Calculated properties

lanthanum niobate [P-4m2] by DFT-PBEsol → V/N 12.3 Å³ per atom [experiment: LaNbO4 (C2/c): volume 13.85 Å³/atom (diffraction)]
lead zirconate [P4mm] by r²SCAN+rVV10 → conduction-band effective mass 0.33 m0
molybdenum disulfide, 2D slab by DFT-HSE06 → electron affinity 4.00 eV
TiSiC2 [P6_3mc], (0001) in-plane biaxial strain of -1.5% by DFT-PBE → E(ε) − E(0) 6.035 meV per atom, avg. in-plane stress (+ = tension) -5.421 GPa